First-principles data

LaOSbSe$_2$ [P2$_1$/m] was studied in optB86b-vdW, where its formation energy equals -1.76 eV per atom. AsNb$_3$ [P4$_2$/n] was studied in r2SCAN+rVV10, where its formation energy equals -0.53 eV per atom. Within DFT-r2SCAN, the (10$\bar{1}$0) facet of sodium sulphite [P$\bar{3}$] is found to have a r2SCAN-calculated energy of nondissociative adsorption of H$_2$ of -0.11 eV. Within DFT-r2SCAN, the (102) facet of Al$_2$SnTe [I$\bar{4}$2d] is found to have a surface formation energy of 0.60 J/m². Within DFT-r2SCAN, the point defect He$_{i}$ in Ga$_2$MoO$_6$ [P4$_2$/mnm] is found to have an interstitial helium binding energy of -1.67 eV, a V(host + one He atom) − V(host) of 7.6 Å3 and a He-induced change in net cell magnetic moment (one atom added) of 0.00 Bohr magnetons. Within DFT-r2SCAN, lanthanum ditelluride [C2/m] is found to have a V/N of 38.0 Å3/atom. Experimentally, LaTe2 (P4/nmm) has a volume of 31.74 Å³/atom (diffraction). Bi$_2$O$_7$Te$_2$ [C2/m] was studied in a search for surface states (r2SCAN), where its calculated band gap narrowing due to unoccupied surface states equals 0.02 eV, its calculated energy by which filled surface states extend into the bandgap equals 0.00 eV and its calculated energy range of the band gap covered by surface states equals 0.02 eV. Te$_4$V$_5$ [C2/m] was studied in DFT-r2SCAN, where its maximum magnetic moment on an individual atom equals 2.29 Bohr magnetons, its saturation magnetisation μ_0M_s equals 0.17 T and its spin polarization ratio at the Fermi energy (absolute value) equals 44 %.